formula; case; method; computed bandgap [eV]; lab value
hexagonal Al4SiC4; -1% uniaxial strain along [0001]; PBEsol; 1.01; unstrained Al4SiC4 (hexagonal wurtzite-type Al4SiC4, P63mc): band gap = 2.5 eV (phase modulated spectroscopic ellipsometry)